Calculated properties

Sr2HfTiO6 (space group Amm2), -2% biaxial strain in the (001) plane
functional: SevenNet-0 (machine-learned potential)
volume per atom: 13.1 Å^3/atom

Hf2N5Ti2Zr (space group Imm2)
functional: DFT (r2SCAN)
volume per atom: 10.9 Å^3/atom

VN (space group P63/mmc)
functional: PET-OMat-S (machine-learned potential)
volume per atom: 8.6 Å^3/atom
measured: VN (Fm-3m): volume = 8.77 Å³/atom (diffraction)

InGaAsSb (space group Pmm2)
functional: DFT-PBE
volume per atom: 29.8 Å^3/atom

AlGaHf2 (space group Cmmm)
functional: PET-OMAD-S (machine-learned potential)
volume per atom: 18.1 Å^3/atom

Co2Ge6Mn3Ni (space group Cmmm)
functional: MACE-MPA-0 (machine-learned potential)
volume per atom: 14.4 Å^3/atom

fcc Ti
functional: DFT-PBEsol
volume per atom: 16.6 Å^3/atom
measured: Ti (P63/mmc): volume = 17.66 Å³/atom (diffraction)

Al4GaP5 (space group R3m)
functional: DFT-PBE
volume per atom: 20.9 Å^3/atom